crystal & space group & functional & average volume per atom [Å³ per atom] & measured \\
\hline
ordered WGe$_{0.5}$Si$_{1.5}$ & Amm2 & SevenNet-0 (machine-learned potential) & 14.1 & - \\
In2CS & R-3m & PET-MAD-S 1.6 (machine-learned potential) & 16.8 & - \\
LaCrO3 (lanthanum chromite) & P63/mmc & SevenNet-0 (machine-learned potential) & 14.6 & LaCrO3 (Pnma): volume 11.77 Å³/atom (diffraction) \\
Heusler Co$_2$GeNi & Fm$\bar{3}$m & MACE-MPA-0 (machine-learned potential) & 11.3 & - \\